Computed values

According to r²SCAN, trigonal tin germanide SnGe3 (space group P3m1) has a lattice constant a of 4.162 Å and a lattice constant c of 6.881 Å.

At the GFN1-xTB (tight binding) level, a two-dimensional crystal of molybdenum tungsten sulfide Mo3WS8 (remark: doubtful: the cell and its end members may not have kept one structure) shows a mixing enthalpy ΔH_mix with respect to MoS2 and WS2 in the same 2D structure of -3.990 meV atom⁻¹.

At the revPBE+D3(BJ) level, Ga2PAs (space group Pmn21) shows a V/N of 22 Å³/atom.

According to GGA-PBE, a trigonal Ga3PAs2(11-20) slab (space group P3m1) (thickness t = 9.9 Å) (remark: doubtful: it includes the strain energy of another functional's geometry) has an E_surf of 0.6 J/m².

At the GGA-PBEsol level, ZrMoN2 (space group P-6m2) shows a DOS near E_F (about ±0.2 eV) of 0.529 states/eV per atom and a Fermi velocity averaged over the Fermi surface of 2.598 10⁵ m/s.

According to r²SCAN, Si3Ge3N8 (space group R-3m) has a m_e* of 0.37 m0.

At the GFN1-xTB (tight binding) level, monoclinic Al6P4SbAs (space group Cm) shows a bulk modulus K of 70 GPa.

At the rigid-ion Morse (force field) level, a monoclinic Sc2TiSiO7(010) slab (space group Cm) (thickness t = 4.3 Å) shows an E_surf of 1.6 J/m².

At the GGA-PBEsol level, an orthorhombic cobalt nickel silicide CoNiSi4(100) slab (space group Pmmn) (thickness t = 7.5 Å) shows an E_vac − E_F of 5.1 eV.

At the GGA-PBEsol level, a (100) film of Ni2Ag3 (about 8 Å thick, with Mg for the outermost Ag) shows a DOS near E_F (about ±0.2 eV) of 0.700 states/eV per atom.

At the GGA-PBE level, tetragonal GaNO4 (space group I-4) shows a theoretical energy band gap of 4.3 eV.

According to GGA-PBEsol, a monoclinic Th3B2C3(110) slab (space group P2/m) (thickness t = 10.4 Å) has a DOS near E_F (about ±0.2 eV) of 0.350 states/eV per atom.

At the PBE+D3(BJ) level, monoclinic SnSi4C3Ge2 (space group Cm) shows a DOS near E_F (about ±0.4 eV) of 0.160 states/eV per atom.

At the r²SCAN level, a neutral Zn vacancy in rutile ZnF2 (space group P42/mnm) (24-atom cell) shows a total spin magnetic moment of the cell of 2 μ_B and a maximum atom-resolved spin moment of 0.181 μ_B.

According to GGA-PBEsol, a two-dimensional crystal of Ti4S2Te5Se (remark: doubtful) has an E_vac − E_F of 4.8 eV.

According to GGA-PBEsol, NbNO (space group I41md) has a theoretical minimum vertical band gap of 1.454 eV. Experimentally, NbNO (P21/c) has a band gap of 2.1 eV (film).

At the GGA-PBE level, Al4AsP3 (space group Pm) shows a density of 2.574 g/cm3, a ⟨d_NN⟩ of 2.357 Å, a lattice constant a of 6.807 Å, a b-axis lattice constant of 3.931 Å, a lattice constant c of 7.024 Å and a conventional-cell β of 108.8 deg.

According to GGA-PBE, a (100) surface slab of WGeSi (~8 Å thick, outermost Ge replaced by V) has a net magnetization of 0.1 μB/atom.

According to MS2, B27 TiSi has a DOS near E_F (about ±0.2 eV) of 0.253 states/eV per atom.

According to GGA-PBE, Sr3Ca (space group Pm-3m) has a density of 2.445 g/cm3, a ⟨d_NN⟩ of 4.175 Å, a lattice constant a of 5.904 Å, a mean bond length at the Ca site for 12-fold coordination of 4.175 Å and a mean bond length at the Sr site for 12-fold coordination of 4.175 Å.

At the LDA level, a hexagonal TiClF(11-20) slab (space group P63/mmc) (thickness t = 8.1 Å) shows a net magnetization of 0.3 μB/atom.

At the r²SCAN level, a two-dimensional crystal of GeAs shows an ionisation energy of 5.5 eV.

At the LDA level, a monoclinic GeSiO4(001) slab (space group P21) (thickness t = 14.1 Å) shows an electron affinity of 5.2 eV.

At the MACE-MPA-0 (machine-learned potential) level, monoclinic GeSi2O6 (space group C2) shows a V/N of 14 Å³/atom.